Calculated properties

Calculations on CoPtP4 (11-1) [No. 14] (spin polarisation off) with r2SCAN yield a work function of 5.0 eV. Calculations on Mo2SiAs (11-20) [No. 187] with r2SCAN yield a work function of 4.5 eV. With r2SCAN+rVV10, we obtain for the (10-10) surface of Pb4Bi3 [P63/m] a work function of 4.1 eV. Calculations on ReRuOs (012) [No. 11] with r2SCAN yield a work function of 5.0 eV. Calculations on Pt4PbGe6P6 (10-11) [No. 148] with PBEsol yield a work function of 4.5 eV. With r2SCAN, we obtain for the (010) surface plane of LaTe3 (lanthanum tritelluride) [No. 63] a work function of 5.2 eV. In experiments on LaTe3 (Cmcm), the work function is 4.7 eV (film, 20 nm, (010) face, Kelvin probe force microscopy immediately after exfoliation). With r2SCAN, we obtain for Li5MgHf18N24 (010) [No. 8] a work function of 2.3 eV. Calculations on the (132) surface of Ti3Ru2OsP3 [Pnma] with r2SCAN+rVV10 yield a work function of 4.4 eV. With r2SCAN, we obtain for Ta5N6 (0001) [No. 193] a work function of 3.8 eV. With r2SCAN, we obtain for the (100) surface plane of TlTe (thallium monotelluride) [No. 225] a work function of 5.1 eV. With PBEsol, we obtain for Ti2WRe (331) [No. 225] a work function of 4.4 eV. With r2SCAN, we obtain for ScIr2In (100) [No. 225] a work function of 4.0 eV. With r2SCAN+rVV10, we obtain for BiInS2 (11-1) [No. 11] a work function of 4.5 eV. With r2SCAN, we obtain for IrSiP (100) [No. 31] a work function of 4.9 eV. Calculations on Ta3Sb (221) [No. 223] with PBEsol yield a work function of 4.0 eV. With r2SCAN, we obtain for the (0001) surface of BaAg9 [P-31m] a work function of 1.9 eV.